Simulation summary

Sr2GeO4 [Ama2] (-2% (010) biaxial strain) was studied in r2SCAN+D3(BJ), where its theoretical bandgap energy equals 3.91 eV.
V2Fe [Cmcm] was studied in HSE12s, where its theoretical bandgap energy equals 0.00 eV.
Within PBEsol+U, Sc2TiO [P6_3/mmc] (at the lattice parameters of Sc2ZrO) is found to have a theoretical bandgap energy of 0.00 eV.
Within DFT-HSE06, Al3PAsSb [Cm] is found to have a theoretical bandgap energy of 1.32 eV.
Within LDA (VWN), BeZnTeSe [Pmc2_1] is found to have a theoretical bandgap energy of 1.49 eV.
half-Heusler NbRhSn was studied in r2SCANh, where its theoretical bandgap energy equals 1.35 eV.
Within r2SCAN+D3(BJ)-ATM, CaMgScAg3 [I4/mmm] is found to have a theoretical bandgap energy of 0.00 eV.
Within LC-ωPBE, ordered Cs0.25Rb0.25K0.5CdAs [C2/m] (+2.4% uniaxial deformation along [001], cell otherwise fixed) is found to have a theoretical bandgap energy of 5.22 eV.
Within DFT-HSE06, CuSc4AlTe8 [P-42m] (at the lattice parameters of CuIn4AlTe8) is found to have a theoretical bandgap energy of 1.75 eV.
Within DFT-HSE06, pyrochlore Lu2Ti2O7 [Fd-3m] (+1% biaxial strain in the (001) plane) is found to have a theoretical bandgap energy of 4.24 eV.
RbZnLuBr6 [P312] was studied in RS-DDH, where its theoretical bandgap energy equals 6.00 eV.
Ti4BN3 [Pm-3m] (at the lattice parameters of Zr4BN3) was studied in v2-sregTM, where its theoretical bandgap energy equals 0.00 eV.
Ge5C3 [Cm] (+2% (001) biaxial strain) was studied in DFT-HSE06, where its theoretical bandgap energy equals 0.00 eV.
Within DFT-HSE06, Rb2CdGeSe4 [I-42m] is found to have a theoretical bandgap energy of 2.80 eV.
Within vdW-DF, B2 CsI is found to have a theoretical bandgap energy of 3.91 eV. In the lab, it shows a band gap of 6.2 eV.
Sn2Nb2O7 [C2/m] was studied in DFT-r2SCAN, where its theoretical bandgap energy equals 1.92 eV. In experiments on Sn2Nb2O7 (Fd-3m), the band gap is 2.3 eV (powder, diffuse reflectance absorption edge).